DFT results

GGA-PBEsol predicts that Cs2OsZnC6N6 (space group Fm-3m) (remark: doubtful) has an electron effective mass of 1.72 m_e. PET-OMat-S (machine-learned potential) gives LuFeNO (space group P4/mmm, #123) a shear modulus (Hill average) of 94.71 GPa, a Young's modulus (Hill average) of 236.4 GPa, an elastic constant C11 of 262.9 GPa, an elastic constant C12 of 76.06 GPa, an elastic constant C13 of 88.10 GPa and an elastic constant C33 of 409.6 GPa. MVS predicts that L12 FePt3 (+0.8% biaxial strain in the (001) plane) (remark: not the ground state) has a density of states within about 0.2 eV of the Fermi level of 0.593 states/eV per atom, a mean Fermi velocity of 4.530 10⁵ m/s, a spin polarisation near the Fermi level of -54.09 % and a largest spin moment on one atom of 3.520 μB. Experimentally, unstrained FePt3 (Pm-3m) has an ordered moment of 3.3 μB (for Fe, neutron diffraction). PET-MAD-S 1.6 (machine-learned potential) predicts that Zn4SSeTe2 (space group P-42m, #111) has a formation energy of -0.73 eV/atom. optB88-vdW predicts that Si11C (space group P3m1, #156) has a density of states within about 0.4 eV of the Fermi level of 0.070 states/eV per atom. GGA-PBEsol predicts that LaTiPt2Ge2 (space group P-3m1, #164) (on the lattice of LaScPt2Ge2) has a resistivity at 300 K of 57.8 μΩ cm. HSE predicts that Cd3HgTe4 (space group R3m, #160) (at 2 GPa) has a volume of 33.8 Å³/atom. GGA-PBEsol predicts that NaAgF2 (space group P63/mmc, #194) has an electron effective mass of 0.53 m_e.